Compound, Space group, Theory, Result, expt.
kesterite Cu2ZnGeS4, I-4, r²SCAN0, calculated widest gap near the Fermi level 3.056 eV; calculated gap between filled and empty levels 3.056 eV, "band gap = 2.25 eV (single crystal, spectroscopic ellipsometry at room temperature)"
YCoSi, P4/nmm, HLE17, density of states within about 0.4 eV of the Fermi level 0.945 states/eV per atom, -
Y5SiSe5, "C2/m, No. 12", r²SCAN, lattice constant a 12.97 Å; lattice constant b 5.763 Å; lattice constant c 8.159 Å; density 4.977 g/cm³; mean distance to the nearest neighbour 2.852 Å; β of the conventional cell 108.4 °, -
Mg4Ag3In, "P4/mmm, No. 123", LDA, density of states within about 0.4 eV of the Fermi level 0.287 states/eV per atom, -